Computed values

Compound  Symmetry  Case  experiment  Theory  V/N [Å³ per atom]
NbCo₂Sb  Fm-3m  -  -  DFT-PBEsol  14.0
Hg₄ZnSeTe₄  I-4m2  ε_biax = +1% in the (001) plane  -  DFT-r2SCAN  33.1
AgScSe₂  Ama2  -  -  DFT-r2SCAN  27.7
YAgGa  C2/m  -  -  DFT-r2SCAN  21.0
K₂MnGeF₆  R-3  ε_biax = -2% in the (0001) plane  -  DFT-PBEsol  15.2
Mg₂SnSe₄  Cmc2₁  -  -  DFT-r2SCAN  23.8
MnFeCo4Ga2  R3m  R3m order with 50% unlike pairs  -  DFT-PBEsol  11.2
CsRbHg₄As₂  Pmm2  -  -  DFT-PBEsol  32.0
InB₄N₅  I-4  -  -  GFN1-xTB (tight binding)  7.5
calcite-type FeBO₃  -  +1% uniaxial deformation along [0001]  unstrained FeBO3 (R-3c): volume 8.95 Å³/atom (diffraction)  DFT-PBEsol  8.8
RhCo₇  P-6m2  ε_biax = -1.2% in the (11-20) plane  -  DFT-PBEsol  10.7
Ba₂Ag₂HfS₅  C2/m  -  -  DFT-PBEsol  22.9
CHF₃  P6₃  under an applied pressure of 3 GPa  -  HSE06+D3  10.0
Zn₂Hg₂SSe₃  P3m1  ε_biax = +0.8% in the (0001) plane  -  DFT (LDA)  24.0
U₄ReOsAl₆  P-3m1  -  -  PET-OMat-S (machine-learned potential)  18.2
LaScH₂ClI₃  P3m1  -  -  r2SCAN+D3(BJ)  25.1